compound & symmetry & measured & theory & cell volume per atom [A^3/atom] \\
\hline
bismuth tantalate & #60 & BiTaO4 (Pnna): volume = 13.72 Å³/atom (diffraction) & r²SCAN+rVV10 & 14.1 \\
In2Se2S & #109 & - & r²SCAN & 34.0 \\